With BLYP, we obtain for BaPd2Al3 (P6/mmm) (remark: doubtful: it relaxed to a cell whose proportions differ from the given one's by over 8%) an electronic density of states near the Fermi level (within about 0.2 eV) of 0.658 states/eV per atom.
With HSEsol, we obtain for La2Rh4Zn5In (Cmmm) (remark: doubtful: the cell and its end members may not have kept one structure) an energy relative to the composition-weighted average of LaRh2Zn3 and LaRh2In3 in their P6/mmm forms of 3.670 meV per atom.
With GGA-PBEsol, we obtain for Co4Rh (I4/m) (+1% biaxial strain in the (001) plane) a V/N of 11.3 Å³/atom.
Calculations on MgCd5Pt4Au2 (I4/mmm) with GGA-PBEsol yield a calculated energy gap of 0.00 eV.
Calculations on HgMg3SeTe3 (P3m1) with GGA-PBEsol yield a ΔE_f of -0.73 eV atom⁻¹.
Calculations on CuK4CsO2Se (P4/mmm) (+0.75% uniaxial strain parallel to [001]) with GGA-PBEsol yield a strain energy per atom of 0.263 meV per atom and a uniaxial stress σ (positive in tension) of 0.390 GPa.
With HSE06 hybrid DFT, we obtain for Ir3Ru2NiSc6 (C2/m) (+2% uniaxial strain parallel to [010]) an electronic density of states near the Fermi level (within about 0.4 eV) of 0.279 states/eV per atom, a strain energy per atom of 4.765 meV per atom and a uniaxial stress σ (positive in tension) of 4.612 GPa.
With HSE06 hybrid DFT, we obtain for Hf2S (dihafnium sulfide) (P63/mmc) (+1.2% equibiaxial strain in (10-10)) (remark: doubtful) an electronic density of states near the Fermi level (within about 0.2 eV) of 0.367 states/eV per atom.
Calculations on MnCdSe2 (Pmm2) with GGA-PBEsol (remark: not the ground state) yield a lowest zone-center optical phonon frequency (negative if imaginary) of 29.69 cm-1.
With GGA-PBEsol, we obtain for BiTa2Na3O9 (P-3m1) a ΔE_f of -2.13 eV atom⁻¹.
Calculations on InGaAlP3 (Pmm2) with GGA-PBEsol yield a lowest zone-center optical phonon frequency (negative if imaginary) of 55.85 cm-1, a relative permittivity ε_r (electronic contribution, averaged over directions) of 9.987, an average lattice thermal conductivity at 300 K of 28.81 W/(m K), an isotopically pure lattice thermal conductivity κ_pure at 300 K, averaged over x, y and z of 29.05 W/(m K) and a long-wavelength refractive index n_∞ averaged over polarisation directions of 3.160.
Calculations on K2ScO6Cl (Fm-3m) with GGA-PBEsol yield a lowest zone-center optical phonon frequency (negative if imaginary) of 17.94 cm-1.
Calculations on IrVSb (F-43m) (at a pressure of 2.5 GPa) with GGA-PBEsol yield a V/N of 18.1 Å³/atom.
Measurements on Mg2SiO4 (Pnma) at ambient pressure find a volume of 10.37 Å³/atom (diffraction). Calculations on Mg2SiO4 (magnesium orthosilicate) (Cmc21) (at a pressure of 15 GPa) with rigid-ion Morse (force field) yield a V/N of 8.5 Å³/atom.
With HSE06 hybrid DFT, we obtain for GaMgSrGe2 (I-4m2) a calculated energy gap of 0.00 eV.
Calculations on Ba2F2ClBr (P4mm) with r2SCAN meta-GGA yield a V/N of 24.4 Å³/atom.